Computed values

Within PBE0, 3C-SiC (F-43m) is found to have a theoretical band gap of 2.98 eV. In the lab, it shows a band gap of 2.4 eV (3C, zincblende, 298 K).
HfC (P63mc) (under biaxial strain of -0.5% in the (0001) plane) was studied in PBE0@PBE, where its theoretical band gap equals 2.12 eV.
VTaTiN3 (Imm2) was studied in AM05, where its theoretical band gap equals 0.00 eV.
Within PBE+D3, NaK5Se3 (P-62m) (at the lattice parameters of K5AgSe3) is found to have a theoretical band gap of 1.17 eV.
Within WC, Hf7CN6 (R-3m) (under biaxial strain of +2% in the (0001) plane) is found to have a theoretical band gap of 0.00 eV.
zincblende InP (F-43m) was studied in PBE, where its theoretical band gap equals 0.68 eV. In the lab, InP (F-43m) shows a band gap of 1.42 eV.
Pb4Au (Ccce) (under +1.8% shear between [100] and [001]) was studied in PBEsol, where its theoretical band gap equals 0.00 eV.
ordered Sn0.5Ge0.25Si0.25 (P-4m2) (under biaxial strain of -1.5% in the (001) plane) was studied in PBEsol, where its theoretical band gap equals 0.00 eV.
NiLiO2 (P4/mmm) (under biaxial strain of +1.5% in the (110) plane) was studied in PBEsol, where its theoretical band gap equals 0.00 eV. As measured, unstrained NiLiO2 (R-3m) has a band gap of 0.4 eV (powder).
Within HSE06@PBE, Al5GaP3As3 (Cm) is found to have a theoretical band gap of 2.13 eV.
Mo4S5Se3 (P3m1) was studied in PBE+D3(BJ), where its theoretical band gap equals 0.52 eV.
Ga-II (I-43d) (under biaxial strain of -1% in the (111) plane) was studied in LAK, where its theoretical band gap equals 0.00 eV. Measurements on unstrained Ga (Cmce) find a band gap of 0 eV (a metal, no gap).